Zr₃Pd₂Pt₂As₄ (Fmm2)
functional: PBEsol
cell volume per atom: 20 A^3/atom

CaSO (Imm2)
functional: PBEsol
cell volume per atom: 18 A^3/atom

HfO2 (Pca21)
functional: PET-OMAD-S+D3(BJ) (machine-learned potential)
cell volume per atom: 11 A^3/atom
experiment: HfO2 (P21/c): volume 11.53 Å³/atom (diffraction)

MgZrTiO₅ (C2/m)
functional: SevenNet-l3i5 (machine-learned potential)
cell volume per atom: 13 A^3/atom